| Crystal | Space group | Case | expt. | Method | Remark | Result |
|---|---|---|---|---|---|---|
| La3CuZrS7 | P63 | - | - | HSE06 hybrid DFT | - | calculated smallest direct gap 2.944 eV; hole mass (harmonic mean over directions) 1.176 m_e |
| Sn2BiAsSe5 | Cmc21 | on the lattice of Sn2BiSbSe5 | - | HSE06 hybrid DFT | - | calculated smallest direct gap 0.606 eV |
| LaTaO4 | I41/amd | - | - | rSCAN | - | calculated smallest direct gap 5.052 eV |
| BaCrO4 | I41/a | - | BaCrO4 (Pnma): band gap = 2.6 eV | B1WC | - | calculated smallest direct gap 4.122 eV |
| LiAgF2 | Pmma | - | - | HSE06 hybrid DFT | - | calculated smallest direct gap 2.487 eV |
| La2PbI2 | R-3m | - | - | HSE06+D3 | - | calculated smallest direct gap 0.860 eV; median energy of the optical transitions 2.818 eV |
| MgTe | F-43m | - | band gap = 3.5 eV (quoted in the Experimental column of Table 1) | DFT (PBEsol) | - | calculated smallest direct gap 2.352 eV |
| GaAlSe3 | Cmc21 | - | - | DFT-LDA | - | calculated smallest direct gap 0.836 eV |
| Al4ZrGeS10 | Amm2 | -1% biaxial strain in the (100) plane | - | HSE06 hybrid DFT | - | calculated smallest direct gap 1.560 eV |
| RbCdCl2Br | P4/mmm | - | - | CAM-B3LYP | - | calculated smallest direct gap 6.012 eV; shear modulus (Hill average) 13.87 GPa; Young's modulus (Hill average) 36.43 GPa; elastic constant C11 59.14 GPa; elastic constant C12 22.11 GPa; elastic constant C13 19.43 GPa |
| NaBaZnSb | F-43m | - | - | r2SCAN meta-GGA | - | calculated smallest direct gap 1.087 eV |
| Na3VTe4 | R3m | at 3 GPa | - | BEEF-vdW | doubtful: the gap is so narrow that the bands may be crossed or inverted | calculated smallest direct gap 0.020 eV |